{"compound": "SiC", "space_group": "P-4m2", "system": "+0.5% biaxial strain in the (001) plane", "method": "LDA", "mean atomic volume [Å³/atom]": 10.5, "experiment": "unstrained SiC (24-layer polytype, R3m): volume 10.37 Å³/atom (diffraction)"}